GGA-PBE run on Al2 Ga1 Lu4 O12 Sc1 (No. 146), uniaxial strain ∥ [11̄00]: +2.4%, transverse dimensions constant (remark: doubtful: it includes the strain energy of another functional's geometry) finished: E_strain = -4.807 meV/atom
GGA-PBE run on Hf1 Nb2 S8 Sn1 (No. 156) finished: density of states within about 0.4 eV of the Fermi energy = 0.331 states/eV per atom
DFT-LDA run on C1 Ge1 Hf2 (No. 44), with the lattice vectors of Hf₂CSi finished: density of states within about 0.2 eV of the Fermi energy = 0.687 states/eV per atom, Fermi-surface average of vF = 3.413 10⁵ m/s
GGA-PBEsol run on TiRuIr2O8 (Cmm2) finished: density of states within about 0.4 eV of the Fermi energy = 0.487 states/eV per atom
SevenNet-l3i5 (machine-learned potential) run on ordered PdSi₀.₂₅Ge₀.₇₅ (No. 6) (remark: without LO-TO splitting) finished: highest Γ-point phonon frequency = 305 1/cm
PBE+D3(BJ) run on BiSb3Te6 (R3m), -1.2% uniaxial strain along [1-100] finished: unit-cell edge length a = 4.267 Å, cell parameter along the c axis = 60.15 Å, density = 6.985 g/cc, average distance from each atom to its closest neighbor = 3.040 Å, shortest Bi nearest-neighbour distance = 3.052 Å, maximum first-shell bond length around bismuth = 3.229 Å
revPBE run on Ca1 O7 Sr2 Ti2 (No. 107), biaxially strained by +2.25% in the (100) plane, cell otherwise fixed finished: reciprocal of the direction-averaged inverse hole effective mass = 1.473 m_e
MACE-MPA-0 (machine-learned potential) run on Ga1 Te1, isolated sheet, -2.4% in-plane biaxial strain finished: E_strain = 9.704 meV/atom, mean in-plane 2D stress (positive = tensile) = -1.825 N/m
PET-OMat-S (machine-learned potential) run on Ag6 In1 Sn1 (No. 123) (remark: without LO-TO splitting) finished: highest Γ-point phonon frequency = 136 1/cm
GGA-PBE run on Au2 Mn1 O4 Sc1 (No. 164) finished: density of states within about 0.2 eV of the Fermi energy = 0.203 states/eV per atom, spin polarization around the Fermi energy = 99.98 %, largest on-site spin moment = 3.787 Bohr magnetons
rVV10 run on B1 N2 Sc1 (No. 51) finished: density = 3.350 g/cc, average distance from each atom to its closest neighbor = 1.616 Å, unit-cell edge length a = 4.993 Å, length of lattice vector b = 2.858 Å, cell parameter along the c axis = 5.819 Å, average nearest-neighbor distance at the 3-coordinate Sc site = 2.052 Å
GGA-PBEsol run on Fe1 Ni1 (No. 166) finished: density of states within about 0.4 eV of the Fermi energy = 1.095 states/eV per atom, spin polarization around the Fermi energy = -36.86 %, largest on-site spin moment = 2.394 Bohr magnetons; vs experimental value: Fe1 Ni1 (alloy, Fm-3m): ordered moment 2.6 μB (for Fe, neutron diffuse scattering)
GGA-PBEsol run on Os1 S1 Sb1 (No. 14), +1.5% [100] uniaxial strain finished: volume per atom = 18.5 Å³/atom
GGA-PBEsol run on Au1 Sn2 (No. 225), with the lattice vectors of PtSn₂ finished: average distance from each atom to its closest neighbor = 2.796 Å, average nearest-neighbor distance at the 8-coordinate Au site = 2.796 Å
RPBE run on ordered Cs₀.₆Rb₀.₄Br₀.₄I₀.₆ (No. 139), +2.4% [001] uniaxial strain finished: calculated lowest direct band-gap energy E_dir = 4.054 eV
vdW-DF-cx run on Ni5AgSn2 (Amm2) finished: density of states within about 0.2 eV of the Fermi energy = 0.660 states/eV per atom